Calculated properties

crystal & symmetry & system & theory & remark & result & measured \\
\hline
C$_{2}$H$_{8}$CaN$_{2}$O$_{4}$Te$_{2}$ & P2$_{1}$/c, no. 14 & at 8 GPa & HSE06 & - & calculated electronic band gap 3.81 eV & - \\
Nb$_{2}$Pt & P4/nmm, no. 129 & - & SevenNet-l3i5 (machine-learned potential) & - & formation energy -0.35 eV per atom & - \\
CoFe$_{2}$Zn & P4mm, no. 99 & - & PBEsol & - & lowest Γ-point phonon frequency excluding acoustic modes (imaginary reported as negative) 179.5 cm^-1 & - \\
Ga2AlB2P5 & R3m & R3m order with 43% unlike pairs & PET-OMAD-S (machine-learned potential) & - & total energy with respect to the R3m configuration with 14% unlike-atom pairs 12.10 meV per atom & - \\
PbMg$_{2}$Cl$_{6}$ & P$\bar{3}$1m, no. 162 & - & HSE06 & - & absorption edge at α = 10 μm⁻¹ 5.353 eV; power reflection coefficient at 589 nm 8.815 %; n at 589 nm 1.845; optical extinction coefficient at a wavelength of 589 nm 0.000; n at 193 nm 2.336; optical extinction coefficient at a wavelength of 193 nm 0.644 & - \\
Be$_{4}$Hg$_{3}$S$_{6}$Se & R3m, no. 160 & - & r2SCAN & - & CBM effective mass 0.23 mₑ & - \\
Sn$_{3}$S$_{4}$Te$_{2}$ & P3m1, no. 156 & on the lattice of Mo3S4Te2 & r2SCAN+D3(BJ) & - & average nearest-neighbor distance 2.723 Å; Sn-site bond length averaged over the 6 nearest neighbours 2.735 Å & - \\
V$_{2}$Ir$_{5}$Mn & Amm2, no. 38 & - & r2SCAN & doubtful & total magnetic moment per atom 0.31 μB per atom & - \\
Ti$_{5}$Ga & Cmmm, no. 65 & - & MACE-MPA-0 (machine-learned potential) & without LO-TO splitting & top zone-centre optical mode 198 cm^-1 & - \\
C$_{3}$H$_{7}$NO$_{2}$ & P$\bar{1}$, no. 2 & - & LDA & - & CBM effective mass 2.73 mₑ & - \\
CdHg$_{2}$Zn$_{2}$S$_{5}$ & C222$_{1}$, no. 20 & on the lattice of MgHg2Zn2S5 & r2SCAN & - & CBM effective mass 0.12 mₑ & - \\
copper(I) oxide & Imma, no. 74 & - & PBEsol & - & average volume per atom 12.5 Å3/atom & Cu2O (Pn-3m): volume 12.97 Å³/atom (diffraction) \\
Ta$_{2}$Nb$_{2}$VN$_{5}$ & P$\bar{6}$m2, no. 187 & +1.5% biaxial strain in the (0001) plane & r2SCAN & - & out-of-plane strain ε$_{⊥}$ for the (0001) orientation -0.480 % & - \\
Ba$_{2}$ScBiSn$_{2}$O$_{9}$ & Cmmm, no. 65 & - & PBEsol & - & absorption edge at α = 10 μm⁻¹ 2.995 eV; power reflection coefficient at 589 nm 20.47 %; n at 589 nm 2.652; optical extinction coefficient at a wavelength of 589 nm 0.000; n at 193 nm 2.127; optical extinction coefficient at a wavelength of 193 nm 1.304 & - \\
InAlPSb & P2$_{1}$/m, no. 11 & +1% biaxial strain in the (001) plane & HSE12s & - & average volume per atom 23.0 Å3/atom & - \\
In$_{8}$Al$_{2}$P$_{8}$BiSb & Pm, no. 6 & +1% biaxial strain in the (010) plane & HSE12s & - & calculated electronic band gap 0.40 eV & - \\